Q: What does LDA give for zinc metagermanate (space group Amm2) (+3% axial strain in the [010] direction)?
A: The energy relative to the unstrained structure is 8.138 meV per atom and the uniaxial stress (tension positive) is 6.451 GPa.

Q: What does TM give for MgHfPtZn (space group F-43m)?
A: The E_f is -0.58 eV per atom.

Task: estimate the PBEsol result for Ca2NiPtGa (space group Imm2).
Answer: E_f -0.65 eV per atom

Q: What does r2SCAN+D3(BJ) give for elemental selenium (space group P3221)?
A: The volume per atom is 28.5 A^3/atom.
In experiments on Se (P21/c), the volume is 29.25 Å³/atom (150 K, diffraction).

Task: estimate the BEEF-vdW result for CdHg5Te6 (space group P3m1) (remark: without LO-TO splitting).
Answer: highest-frequency Γ mode without LO–TO splitting 134 cm-1

Q: What does HSE06 give for MoGe (space group P4/nmm)?
A: The lowest Γ-point phonon frequency excluding acoustic modes (imaginary reported as negative) is 171.5 cm-1.

Task: estimate the HSE06 result for Pb3Bi2S6 (space group R-3m) (keeping the Pb3Bi2Se6 lattice).
Answer: theoretical minimum direct energy gap 1.196 eV

Task: estimate the LDA result for NiAs-type niobium(II) sulfide (space group P63/mmc).
Answer: theoretical electronic band gap 0.00 eV

Task: estimate the r2SCAN result for Mn2GaGe (space group Fm-3m).
Answer: density of states within about 0.2 eV of the Fermi energy 0.795 states/eV per atom, mean Fermi velocity ⟨v_F⟩ 4.326 10⁵ m/s, spin polarization P close to the Fermi level -50.36 % and largest on-site spin moment 3.580 Bohr magnetons

Q: What does PBEsol give for Sr4SeS5 (space group Cm)?
A: The directional harmonic mean hole mass ⟨1/m_h*⟩⁻¹ is 0.445 m₀, the modulus of rigidity (Hill average) is 18.78 GPa, the polycrystalline Young's modulus (Hill) is 49.48 GPa, the Poisson's ratio (Voigt–Reuss–Hill average) is 0.317 and the polycrystalline longitudinal sound velocity is 4.238 km/s.

Task: estimate the PBEsol result for SiSn (space group P3m1) (biaxially strained by +2.4% in the (10-10) plane, cell otherwise fixed) (remark: doubtful).
Answer: bulk resistivity at room temperature 70.3 μΩ cm

Task: estimate the PBEsol result for IrSn2 (space group Fm-3m).
Answer: E_f -0.32 eV per atom

Q: What does r2SCAN give for MgCd5S6 (space group Cm) (under biaxial strain of -1.2% in the (010) plane) (remark: without LO-TO splitting)?
A: The highest-frequency Γ mode without LO–TO splitting is 343 cm-1.

Task: estimate the HSE06 result for MgZn3TeS2Se (space group Amm2).
Answer: incompressibility 58 GPa

Task: estimate the HSE06+D3 result for Mo2SSe2Te (space group Pm) (under biaxial strain of -2% in the (001) plane).
Answer: unit-cell parameter a 5.561 angstrom, lattice parameter b 3.219 angstrom, cell parameter along the c axis 6.950 angstrom, density ρ 7.009 g/cm^3, mean distance to the closest neighbouring atom 2.465 angstrom and minimum first-shell coordination distance d_min of Se 2.494 angstrom

Q: What does HSEsol give for Hf2V3Co (space group R-3m) (+2% uniaxial strain along [11-20], other dimensions held)?
A: The theoretical electronic band gap is 0.00 eV.